defect chalcopyrite HgIn2Te4 by optB86b-vdW → cell length a 6.291 Å, cell parameter along the c axis 12.503 Å [expt.: a = 6.21 Å (tetragonal, chalcopyrite type)]
defect chalcopyrite zinc indium telluride by GGA-PBE → atomic volume 35.2 Å^3/atom
zinc telluride (ZnTe) in F-43m by B3LYP → cell length a 6.250 Å [expt.: a = 6.1 Å (bulk)]
α-IrV in Cmmm by r²SCAN → V spin magnetic moment ms 0.28 μB
Ba3ClInS4 in I4/mcm by PBE0 → theoretical minimum vertical gap between the valence and conduction bands 4.71 eV
cubic Laves phase GdIr2 by GGA-PBE → Gd spin magnetic moment ms 6.99 μB
rubidium-intercalated graphite (RbC8) by LDA → cell length a 4.923 Å, unit-cell parameter b 8.527 Å, cell parameter along the c axis 21.796 Å [expt.: a = 4.926, b = 8.532, c = 22.471 Å (X-ray diffraction, on the paper's own axes)]
zvyagintsevite (PbPd3) by HSEsol → atomic volume 16.2 Å^3/atom [expt.: volume 16.16 Å³/atom (diffraction)]
CaAl4O7 in C2/c by revTPSS → atomic volume 12.6 Å^3/atom [expt.: volume 12.40 Å³/atom (diffraction)]
potassium tantalum oxide (KTaO3) in Pm-3m by GGA-PBEsol (remark: without LO-TO splitting) → ω_max(Γ) 527 cm-1 [expt.: highest zone-centre phonon 546 cm⁻¹ (single crystal, 300 K, hyper-Raman scattering)]
AlCTa2 MAX phase by LDA → cell length a 3.049 Å, cell parameter along the c axis 13.748 Å [expt.: a = 3.079, c = 13.854 Å (polycrystal, experiment)]
perovskite lanthanum scandate by SCAN → cell length a 5.778 Å, unit-cell parameter b 8.088 Å, cell parameter along the c axis 5.665 Å [expt.: a = 5.794, b = 8.095, c = 5.678 Å (295 K, on the paper's own axes)]